Simulation summary

Si4 slab terminated by Cl on the first face and NC on the opposite face, with +1% strain and 24.5×10¹² holes/cm² | r2SCAN | Stark shift of the gap: -33 meV
(100) Pt1 W1 surface in Pmma | PBE | work function: 5.20 eV
Nd1 Ni1 Ru1 Sb2 in P4/nmm | r2SCAN (remark: 4f moments left out) | net magnetic moment: 0.00 μB/atom
thorite (thorium(IV) silicate) | HSE06 | computed least direct gap: 7.00 eV
chromic anhydride in Ama2 | r2SCAN | density: 2.82 g/cm³ | cohesive energy: 4.64 eV/atom; vs observed: density 2.82 g/cm³ (single crystal, X-ray density, X-ray diffraction), cohesive energy 4.4911 eV per atom (rhombic, 0 K)
HfO2: the (−111) surface of monoclinic HfO2 with 1 O and 4 H added, structure 75f296 | r2SCAN | energy from the start: -2.62 eV
Cl–Si–CH2–Si–Cl dimers | Quantum ESPRESSO (PBE, equivalent core) | Si 2p shift of the right atom: 0.71 eV
F9 Pb1 Sb1 in C2/c | optB86b-vdW | formation energy: -2.08 eV/atom
AlSb grown at 600 °C (anion share 0.55) with Zn at a doping level of 10^18.35 cm⁻³ | Our DFT code (r2SCAN) (remark: an upper limit) | log10 of the compensating charge per cm³: 12
Ca3Pd13Sb2 in Cmmm | r2SCAN | net magnetic moment: 0.00 μB/atom
potassium nitrite in P21/c | r2SCAN+rVV10 | net magnetic moment: 0.00 μB/atom
Cu2 S9 Zn8 in P3m1 | r2SCAN | computed band gap: 0.75 eV
cubic double perovskite Cs2BiCuBr6 | r2SCAN+rVV10 | density: 5.14 g/cm³ | energy above competing phases: 12 meV/atom | cohesive energy: 2.98 eV/atom
Hf1 V2 in I41/amd, non-spin-polarized | r2SCAN | volume: 16.2 Å³/atom; vs observed: Hf1 V2 (Fd-3m): volume 16.97 Å³/atom (diffraction)
zirconium silicon selenide in P4/nmm | LDA | net magnetic moment: 0.00 μB/atom
(101) Al1 Hf2 surface in I4/mcm | r2SCAN | work function: 3.77 eV
C2 Gd2 I1 in C2/m | r2SCAN | volume: 21.3 Å³/atom
La2Ni2Zn in Immm | r2SCAN | volume: 20.3 Å³/atom
(10-10) Ba1 Li1 Rh4 surface in P-6m2 | r2SCAN | surface energy: 1.06 J/m2
RbAu5Sn4 in P-3m1 | PBE | net magnetic moment: 0.00 μB/atom
HO–Si–S–Si–NH2 dimers | PBE | strain and crowding energy: 0.15 eV per dimer
Si with 3×10¹³ cm⁻³ Al at +0.55% strain | VASP (PBEsol) | binding energy: 38.1 meV | rms radius: 2.76 nm | freeze-out temperature: 50.0 K
antimony chloride oxide in P4/nmm | r2SCAN+D4 | density: 5.37 g/cm³ | energy above competing phases: 44 meV/atom; vs observed: SbOCl (P21/c): density 4.36 g/cm³ (single crystal, X-ray density from cell, X-ray diffraction)
Al1 Cu1 Pt2 in Fm-3m, compare: structure | BEEF-vdW | formation energy in BEEF-vdW: -0.646 eV per atom | spread of the formation energy over BEEF-vdW's ensemble: 0.062 eV per atom | spread of the energy above the lower structure in its try's report: 14 meV per atom | share of the ensemble in which it lies below the lower structure in its try's report: 0.0 %